DFT results

At the r2SCAN level, the (100) surface of rutile SnO2 (P42/mnm) (9.7 Å film) shows an ionization potential of 8.46 eV. Experimentally, SnO2 (rutile, P42/mnm) has an ionisation energy of 8.5 eV.
According to r2SCAN, a 2D form of ordered In0.5Ga0.5Se (R3m) (4 ML) (remark: doubtful) has an ionization potential of 5.95 eV.
According to PBEsol, the (010) surface of Rh2O3(II)-type In2O3 (d_slab = 11.0 Å) has an ionization potential of 6.45 eV. When In2O3 (Ia-3) is measured, the ionisation energy is 8.15 eV.
At the vdW-DF-cx level, the (001) surface of beta-TaNO (P21/c) (d_slab = 5.1 Å) shows an ionization potential of 6.81 eV.
According to PBE0@PBE, a 2D form of orthorhombic GeSe (2 ML) has an ionization potential of 5.13 eV. In experiments on GeSe (orthorhombic (GeS-type, Pnma)), the ionisation energy is 5.47 eV (photoemission).
According to HSE06@PBE, the (010) surface of Cd3SeTe2 (Imm2) (13.5 Å film) has an ionization potential of 5.77 eV.
At the HSE06 level, the (11-20) surface of ordered Cd0.5Hg0.5S0.75Se0.25 (P3m1) (d_slab = 10.7 Å) shows an ionization potential of 6.18 eV.
At the PBEsol level, a 2D form of Bi1 Sb1 Te3 shows an ionization potential of 5.27 eV.
According to PBE, the (11-20) surface of Al3 As2 Sb1 (P3m1) (d_slab = 6.3 Å) has an ionization potential of 5.13 eV.
At the HSE06 level, a (111) film of Cs2GeCl6 (about 11 Å thick) shows an ionization potential of 7.50 eV.
At the HSE06 level, the (11-20) surface of SnCSi (P3m1) (3.6 Å film) shows an ionization potential of 5.55 eV.
According to PBE+D3(BJ), a 2D form of ordered In0.75Ga0.25Se (remark: doubtful) has an ionization potential of 5.95 eV.